First-principles data

Within PBEsol, Rb2NaYbF6 (space group Fm-3m) is found to have a density of 4.71 g/cm³ and a states at Fermi level of 1.17 per eV per atom.
trigonal Mn$_3$Cl$_2$ (space group P$\bar{3}$m1, no. 164) was studied in r2SCAN (remark: the magnetic order is undecided), where its net moment equals 0.0 μB/atom.
Within r2SCAN, trigonal Rb$_2$Hg$_7$ (space group P$\bar{3}$m1, no. 164) is found to have an energy of formation of -0.2 eV/atom.
hexagonal RbCr$_2$AsSe$_2$ (space group P$\bar{6}$m2, no. 187) was studied in r²SCAN+rVV10, where its volume equals 22 Å³/atom.
Sr2CoGaO5 (space group Cc) was studied in r2SCAN, where its largest atomic moment equals 2.72 μB, its magnetisation equals 0.00 T and its lead of parallel spins over the best other order equals -92 meV per magnetic atom.
Within r2SCAN, TaVSi (space group P-62m) is found to have a density of 9.81 g/cm³, an energy above competing phases of -18 meV/atom, a cohesive energy of 6.39 eV/atom and a states at Fermi level of 0.24 per eV per atom.
RbFe3Ni2As2 (space group R-3m) was studied in r2SCAN, where its energy of formation equals -0.3 eV/atom.
orthorhombic Rb$_2$LiCuCl$_4$ (space group Fddd, no. 70) was studied in PBE, where its net moment equals 0.0 μB/atom.
Within r2SCAN, Ta3B4 (space group Immm) is found to have a density of 13.49 g/cm³, an energy above competing phases of -6 meV/atom, a cohesive energy of 7.77 eV/atom and a states at Fermi level of 0.24 per eV per atom. Measurements on Ta3B4 (Immm) find a density of 13.6 g/cm³ (Nb3B4 type, X-ray).
Within r2SCAN, tetragonal PaSb$_2$ (space group P4/nmm, no. 129) is found to have a volume of 27 Å³/atom.
Within r2SCAN, YRuAl3 (space group Pm-3m) is found to have a net moment of 0.0 μB/atom.
Within r2SCAN, hexagonal Hf$_2$NiAsP (space group P6$_3$/mmc, no. 194) is found to have an energy of formation of -1.1 eV/atom.
tetragonal CaSiB$_3$ (space group I4$_1$/amd, no. 141) was studied in r2SCAN, where its energy of formation equals -0.4 eV/atom.
K₂HgSnTe₄ (space group I4̄2m, tetragonal) was studied in r2SCAN, where its energy of formation equals -0.7 eV/atom.
orthorhombic BiCuSeCl$_2$ (space group Pnma, no. 62) was studied in r²SCAN+D4, where its energy of formation equals -0.7 eV/atom.
Within r2SCAN, orthorhombic ScTiW$_2$B$_6$ (space group Amm2, no. 38) is found to have a net moment of 0.0 μB/atom.
B-type Dy$_2$O$_3$ was studied in PBEsol, where its volume equals 13 Å³/atom. Experimentally, Dy2O3 (Ia-3) has a volume of 15.01 Å³/atom (diffraction).
NiB2O4 (space group C2/c) was studied in HSE06, where its narrowing of the HSE06 gap on aligning the spins equals 0.30 eV and its HSE06 gap with parallel spins equals 5.04 eV.
Within r2SCAN, orthorhombic PmMg$_4$Zn$_2$ (space group Fmmm, no. 69) is found to have an energy of formation of -0.1 eV/atom.
Within r2SCAN, hexagonal Tm$_2$AgGe$_3$ (space group P6/mmm, no. 191) (remark: 4f moments left out) is found to have a net moment of 0.0 μB/atom.
Within the free ion's multiplets, hexagonal U$_3$NiRu$_2$Al$_3$ (space group P$\bar{6}$2m, no. 189) is found to have a free f ion's effective moment at 300 K of 3.7 μB.
monoclinic Pb$_2$HgAu$_2$S$_4$ (space group C2/c, no. 15) was studied in a learned potential, which relaxed it where DFT didn't, where its volume, as a learned potential alone relaxes it equals 24.03 Å³ per atom, its formation energy, as a learned potential alone relaxes it equals -0.186 eV per atom and its energy above rivals, as a learned potential alone relaxes it equals 95 meV per atom.
CaPSe3 (space group P21/c) was studied in PBE, where its net moment equals 0.0 μB/atom.
Mg2PtIn2 (space group Pn-3m) was studied in PBE, where its net moment equals 0.0 μB/atom.
Within PBE, hexagonal Hf$_2$TiV$_3$ (space group P6$_3$/mmc, no. 194) is found to have a computed band gap of 0.0 eV.
trigonal SrFe$_2$O$_6$ (space group P$\bar{3}$1m, no. 162) was studied in PBE, where its energy of formation equals -1.6 eV/atom.
tetragonal Hf$_2$CoH$_5$ (space group I4cm, no. 108) was studied in r2SCAN, where its density equals 10.84 g/cm³, its energy above competing phases equals 71 meV/atom, its cohesive energy equals 4.02 eV/atom and its states at Fermi level equals 0.24 per eV per atom.
Sr₂CrRuO₆ (space group R3̄, rhombohedral) (element: Cr) was studied in PBEsol+U+V (U and V by linear response), where its largest moment of an atom by PBEsol+U+V equals 2.35 μB.
Within HSE06, orthorhombic BaYCuTe$_3$ (space group Cmcm, no. 63) is found to have a computed band gap of 1.2 eV.
Within r²SCAN+U, triclinic Li$_2$TiSiO$_5$ (space group P$\bar{1}$, no. 2) is found to have a net moment of 0.0 μB/atom.
tetragonal NaAlS$_2$ (space group I$\bar{4}$2d, no. 122) was studied in r²SCAN+rVV10, where its density equals 2.15 g/cm³, its energy above competing phases equals -45 meV/atom and its cohesive energy equals 4.17 eV/atom.
orthorhombic K$_2$PdTe$_2$ (space group Immm, no. 71) was studied in HSE06 with spin-orbit coupling, where its excess of the least direct gap over the band gap by HSE06 with spin-orbit coupling equals 1.12 eV and its narrowing of HSE06's band gap by spin-orbit coupling equals 0.12 eV.